First-principles data

InBi$_2$Te$_4$ (R$\bar{3}$m), ordered R$\bar{3}$m structure with 20% unlike-atom pairs by rev-vdW-DF2 → computed E$_g$ 0.00 eV
NbSb6O12 (R-3), on the lattice of NbBi6O12 by HSE06 hybrid DFT → computed E$_g$ 0.00 eV
C$_8$H$_6$N$_2$O$_2$S$_4$ (P$\bar{1}$) by revPBE0 → computed E$_g$ 2.55 eV
InLuGe$_2$O$_7$ (C2/m) by r2SCAN meta-GGA → computed E$_g$ 3.49 eV
Sr$_3$HfTiO$_7$ (I4mm) by r2SCAN meta-GGA → computed E$_g$ 2.29 eV
Ba$_2$In$_2$O$_5$ (P2$_1$/c) by HSE06 hybrid DFT → computed E$_g$ 3.40 eV [lab value: Ba2In2O5 (Ima2): optical gap = 2.94 eV (at an unstated temperature, by diffuse reflectance spectroscopy, on a polycrystal)]
Cd4PbS5 (R3m) by GW (G0W0 from r2SCAN) → computed E$_g$ 2.25 eV
Na2Li2TiS2O2 (C2/m), at 16 GPa by vdW-DF-cx → computed E$_g$ 0.00 eV
TaPd6Zn (P4/mmm), at 3 GPa by DFT-LDA → computed E$_g$ 0.00 eV
C$_3$H$_{20}$N$_4$O$_{10}$ (Fmm2), external pressure of 2 GPa by HSE06+D3(BJ) → computed E$_g$ 6.91 eV
gamma′-TiCo$_3$, (110)-plane biaxial strain: +1.5% by PBEsol+DMFT → computed E$_g$ 0.00 eV
MgSnSeTe (P6$_3$mc) by LC-ωPBE → computed E$_g$ 5.00 eV
α-BiFeO$_3$ by DFT-LDA → computed E$_g$ 0.99 eV
SiS$_2$ (Pa$\bar{3}$) by B3LYP (remark: doubtful: the k-mesh, or the interpolation on it, may be too coarse) → computed E$_g$ 0.41 eV
YInRu$_2$O$_7$ (Imma) by HSE06 hybrid DFT (remark: not the ground state; doubtful) → computed E$_g$ 0.91 eV
CaCoIn$_2$ (Cmcm), lattice parameters set to CaIrIn$_2$ values by r2SCAN meta-GGA → computed E$_g$ 0.00 eV